PBE0@PBE predicts that wurtzite magnesium monoxide (under biaxial strain of +3% in the (11-20) plane, other dimensions fixed) has a theoretical electronic band gap of 5.51 eV. Experimentally, unstrained MgO (Fm-3m) has a band gap of 7.8 eV.